Within r2SCAN+rVV10, La2TiAu4O2 (I4/mmm, tetragonal) is found to have a formation enthalpy of -1.73 eV/atom.

Ra2TiO4 (P21/c) was studied in HSE06, where its HSE06 Young's modulus equals 73 GPa, its shear modulus equals 28 GPa, its bulk modulus equals 61 GPa, its lowest shear modulus over all planes and directions equals 17.7 GPa and its minimum thermal conductivity κ_min equals 0.6 W m-1 K-1.

Be23Si3P14 (Pm) was studied in r²SCAN, where its density ρ equals 2.23 g/cm^3, its energy above the convex hull of competing phases equals 95 meV/atom and its cohesive energy (E_coh) equals 3.93 eV/atom.

ZrTiGe2N5 (P3m1, trigonal) was studied in r²SCAN, where its mean atomic volume equals 11.6 Å³/atom.

Within r2SCAN+rVV10, Cu2MnHfS4 (Pmc2_1, orthorhombic) is found to have a calculated band-gap energy of 0.70 eV.

TiRuTeO7 (P21) was studied in r2SCAN+rVV10, where its maximum on-site magnetic moment equals 0.92 μB and its Js equals 0.00 T.

Within r²SCAN, Zr3O (P6222) is found to have a formation enthalpy of -1.50 eV/atom.

Within r2SCAN with spin-orbit coupling, self-consistent, CoZn (P4/mmm) is found to have a self-consistent r2SCAN magnetocrystalline anisotropy constant K of -2.00 MJ/m³ and a MCA energy per magnetic atom calculated self-consistently with r²SCAN of -0.300 meV.

Cu3Zn3In (P4/nmm, tetragonal) was studied in r²SCAN, where its mean atomic volume equals 14.3 Å³/atom.

Within r2SCAN+rVV10, zinc arsenate (Zn3(AsO4)2) (Cmce, orthorhombic) is found to have a mean atomic volume of 10.8 Å³/atom. In experiments on Zn3(AsO4)2 (P21/c), the volume is 11.87 Å³/atom (diffraction).

Within r²SCAN, Fe11CuAl22 (P4mm, tetragonal) is found to have a mean atomic volume of 12.7 Å³/atom.

Within HSE06, Zn3TeSe2 (I-4m2, tetragonal) is found to have a calculated smallest valence-to-conduction band separation at the same k-point of 2.11 eV.

yttrium borate (YBO3) (R-3c, rhombohedral) was studied in r2SCAN+rVV10, where its density ρ equals 4.16 g/cm^3, its energy above the convex hull of competing phases equals 41 meV/atom and its cohesive energy (E_coh) equals 7.23 eV/atom.

Ge3As4 (P4/nmm, tetragonal) was studied in r2SCAN+rVV10, where its formation enthalpy equals 0.11 eV/atom.

K2Ba3Fe8Co2As10 (C2/m, monoclinic) was studied in r²SCAN, where its maximum on-site magnetic moment equals 2.91 μB, its Js equals 0.00 T and its magnitude of the spin polarisation of the Fermi-level density of states equals 0.00 %.

Within r2SCAN+rVV10, HgGe2Bi2 (P-3m1, trigonal) is found to have a density ρ of 8.91 g/cm^3, an energy above the convex hull of competing phases of 66 meV/atom, a cohesive energy (E_coh) of 2.73 eV/atom and a total DOS at the Fermi energy of 0.23 per eV per atom.

Within r2SCAN+rVV10, InGaGeTe (Pmma, orthorhombic) is found to have a shear modulus of 23 GPa and a modulus of elasticity in tension of 59 GPa.

AuRuF7 (P21/m) was studied in HSE06+D3, where its formation enthalpy equals -1.43 eV/atom.

CrS (C2/c) (transition: Néel) was studied in r2SCAN fit to orders, where its molecular-field Néel point (fit to ordered spin states) equals 673 K, its paramagnetic Curie temperature θp by total-energy mapping of magnetic orders equals -411 K, its magnon bandwidth from energy mapping equals 118 meV and its spin-wave velocity (total-energy mapping) equals 31.0 km/s. Measurements on it find a Curie-Weiss temperature of -695 K.

RhSCl (P6_3mc, hexagonal) (light: 405, lifetime: 1, gap: G0W0, bands: semilocal) was studied in a photovoltaic cell's simulation (drift-diffusion, with G0W0's gap and AMSET on r2SCAN's bands), where its laser power converter efficiency at a wavelength of 405 nm equals 49.0 %, its open-circuit voltage (VOC) at a laser wavelength of 405 nm equals 1.70 V, its short-circuit current per unit incident power under 405 nm laser illumination equals 327 mA/W and its FF (laser, λ = 405 nm) equals 88 %.

Within r2SCAN+U, vanadium(III) oxide (V2O3) (P-1, triclinic) is found to have a formation enthalpy of -2.49 eV/atom. In experiments on V2O3 (R-3c), the formation enthalpy is -1210 kJ/mol (298 K).

Lu2Si2O7 (C2/m) was studied in r²SCAN, where its calculated smallest valence-to-conduction band separation at the same k-point equals 5.31 eV. As measured, it has an optical gap of 7.15 eV (10 K, exciton peak in synchrotron VUV luminescence excitation).

Cu3IrO5 (P-1, triclinic) was studied in r²SCAN (remark: the magnetic order is undecided), where its magnetic moment equals 0.00 μ_B/atom.

CuBi (P2_1/c, monoclinic) was studied in optB86b-vdW, where its magnetic moment equals 0.00 μ_B/atom.

Ag2HfGeO5 (Pna2_1, orthorhombic) was studied in r²SCAN, where its density ρ equals 7.60 g/cm^3, its energy above the convex hull of competing phases equals 42 meV/atom and its cohesive energy (E_coh) equals 5.25 eV/atom.

NaAgNi3O8 (R-3m, rhombohedral) was studied in r2SCAN+U, where its density ρ equals 4.34 g/cm^3 and its energy above the convex hull of competing phases equals 165 meV/atom.

MnGa2Si3 (Cmmm, orthorhombic) was studied in r²SCAN, where its formation enthalpy equals -0.06 eV/atom.

Within r2SCAN+U, the (110) surface plane of CrMo2F9 (Cmcm, orthorhombic) is found to have a VBM depth below vacuum of 7.94 eV.

La2CuO4 (Cmce) was studied in r2SCAN+U, where its spin-spiral energy gain over the lowest collinear state equals 0.0 meV per magnetic atom, its angle away from parallel or antiparallel alignment for the spiral's nearest rotating spins equals 0.00 deg and its spin-spiral twist rate q equals 0 ° per nm.

Within r2SCAN+U, Sr2LaAlO5 (C2, monoclinic) (no spin) is found to have a calculated smallest valence-to-conduction band separation at the same k-point of 3.67 eV.

CoRu2S6 (Pnnm, orthorhombic) was studied in r2SCAN+rVV10, where its mean atomic volume equals 15.0 Å³/atom.

FeAl2Sb3 (P3m1, trigonal) was studied in r²SCAN, where its bulk modulus K equals 54 GPa.